Within r²SCAN, CaMgYWO6 [Cm] is found to have an average volume per atom of 12 Å^3/atom.
Within HSE06, MnNiCu2 [I4/mmm, tetragonal] is found to have an average volume per atom of 13 Å^3/atom.
In the lab, Si3N4 (P63/m) shows a volume of 10.42 Å³/atom (diffraction). beta-Si3N4 was studied in PBE0, where its average volume per atom equals 10 Å^3/atom.
Zr4CN [Cmmm, orthorhombic] (biaxially strained by +1% in the (010) plane) was studied in r²SCAN, where its average volume per atom equals 17 Å^3/atom.